Calculated properties

TaNb3As2Sb2 [Cm]; DFT-PBEsol; energy of formation: -0.43 eV/atom
B2 AlIr, (111) plane strained biaxially by -0.75%; r2SCAN+rVV10 (remark: doubtful); mean Fermi velocity: 4.750 10⁵ m/s
Au$_{2}$I$_{4}$KTl [I222], (010) plane strained biaxially by -3.6%; DFT-HSE06; lattice constant a: 8.249 Å; lattice constant b: 8.928 Å; lattice constant c: 8.733 Å; density: 5.912 g/cm³; mean distance to the nearest neighbour: 2.828 Å; shortest distance from Tl to its first shell of neighbours: 3.503 Å
InO$_{4}$Sn [I$\bar{4}$m2], (110) plane strained biaxially by -2.4%; r2SCAN+rVV10; density of states within about 0.2 eV of the Fermi level: 1.066 states/eV per atom
Ga$_{5}$GeY$_{4}$ [C2/m], fixed Y$_{4}$Si$_{5}$Ge cell; DFT-PBEsol; density of states within about 0.2 eV of the Fermi level: 0.804 states/eV per atom
LaCu3Al2 [P6/mmm], on the lattice of LaAg3Al2; PBEsol+SOC; density of states within about 0.2 eV of the Fermi level: 0.571 states/eV per atom
As$_{2}$In$_{5}$N$_{3}$ [I4/mmm]; rSCAN (remark: doubtful: it includes the strain energy of another functional's geometry); energy of formation: 0.35 eV/atom
AuNb$_{8}$ [I4/mmm]; OFR2; density of states within about 0.2 eV of the Fermi level: 0.907 states/eV per atom
Co$_{3}$IrN [Pm$\bar{3}$m]; PET-OMat-S (machine-learned potential); bulk modulus: 208 GPa
Ga$_{4}$ScZr [P6/mmm]; DFT-PBEsol; energy of formation: -0.57 eV/atom
Cu$_{2}$Nb [Immm]; DFT-r2SCAN; density: 8.863 g/cm³; mean distance to the nearest neighbour: 2.610 Å; lattice constant a: 2.634 Å; lattice constant b: 3.956 Å; lattice constant c: 7.913 Å; mean distance from the Cu site to its 12 nearest neighbours: 2.688 Å
MgIrLi2 [F-43m]; DFT-r2SCAN; lowest optical phonon at the zone centre (negative if imaginary): 195.8 cm⁻¹
Pt3Al4 [R-3m]; MS2; density of states within about 0.2 eV of the Fermi level: 0.365 states/eV per atom
CoHfNiSc [F$\bar{4}$3m], +3.38% shear, axes [001] and [110]; TASK; density of states within about 0.2 eV of the Fermi level: 0.708 states/eV per atom; mean Fermi velocity: 4.694 10⁵ m/s
Na2PuCl6 [C2/m]; DFT-PBEsol (remark: without LO-TO splitting); top optical phonon: 287 cm-1
Cu$_{5}$S$_{7}$Sn$_{2}$ [C2], (100) plane strained biaxially by -1.2%; WC; volume: 19.2 Å³/atom; vs expt.: unstrained Cu5S7Sn2 (C2): volume 19.59 Å³/atom (293 K, diffraction)
C$_{2}$Cr$_{2}$Hf$_{3}$N$_{3}$ [R3m]; MACE-MPA-0 (machine-learned potential); lowest optical phonon at the zone centre (negative if imaginary): 76.72 cm⁻¹
FeLaO$_{3}$ [R$\bar{3}$c], up-up-down-down antiferromagnetic order; DFT (LDA); density of states within about 0.4 eV of the Fermi level: 0.644 states/eV per atom; largest spin moment on one atom: 2.300 μB; energy relative to the parallel start: 109.3 meV per Fe atom; vs expt.: FeLaO3 (orthorhombic perovskite, Pnma): ordered moment 3.9 μB (for Fe)
Ga$_{3}$Sc$_{5}$ [P4/mmm]; MACE-MPA-0 (machine-learned potential) (remark: doubtful: it relaxed to a cell whose proportions differ from the given one's by over 8%; without LO-TO splitting); top optical phonon: 195 cm-1
MAX-phase AlCCr$_{2}$; SevenNet-0 (machine-learned potential); energy of formation: -0.29 eV/atom
AgAlCuLu [F$\bar{4}$3m]; PET-OMat-S (machine-learned potential) (remark: without LO-TO splitting); top optical phonon: 196 cm-1
CrNi2Ga [P4/mmm]; DFT (LDA); elastic constant C12: 155.6 GPa; elastic constant C13: 181.5 GPa; elastic constant C33: 253.9 GPa; elastic constant C44: 121.5 GPa; largest spin moment on one atom: 2.353 μB; magnetocrystalline anisotropy (positive for an easy axis): -0.063 meV/atom
S [I4/mmm], at 2 GPa; r2SCAN+rVV10; density of states within about 0.2 eV of the Fermi level: 0.297 states/eV per atom; mean Fermi velocity: 9.572 10⁵ m/s
BaHf$_{2}$O$_{6}$Pb [Pmm2]; DFT-r2SCAN; mean electron mass: 0.93 m_e